Computed values

wurtzite magnesium oxide (using the ZnO cell parameters) was studied in hybrid DFT (HSE06), where its calculated bandgap energy equals 5.31 eV. In the lab, unstrained MgO (Fm-3m) shows a band gap of 7.8 eV.
Within PBEsol on HSE06 bands + SOC, rock-salt calcium telluride [No. 225] ((111) plane strained biaxially by -2%) is found to have a directionally averaged electron mobility at 300 K of 106.5 cm²/Vs, a mean mobility of electrons parallel to the strained plane at T = 300 K of 106.6 cm²/Vs, an electron mobility perpendicular to the strained plane at 300 K of 106.3 cm²/Vs, a 300 K hole mobility μ_p, avg. over crystal directions of 117.0 cm²/Vs, a hole mobility at 300 K averaged over directions in the strained plane of 134.7 cm²/Vs and a hole mobility μ_h normal to the plane of strain at 300 K of 81.43 cm²/Vs.
Within DFT (PBEsol), RbScS2 [R-3m] is found to have an elastic constant C33 of 103.3 GPa, an elastic constant C44 of 32.80 GPa, a Poisson's ratio (Voigt–Reuss–Hill average) of 0.243, a longitudinal sound velocity v_l (polycrystalline) of 5.265 km/s, an aggregate shear-wave velocity V_S of 3.068 km/s and a Θ_D (elastic) of 353.5 K.
O3-NaRhO₂ [No. 166] was studied in DFT (PBEsol) (remark: without LO-TO splitting), where its highest optical phonon frequency at Γ equals 514 cm-1.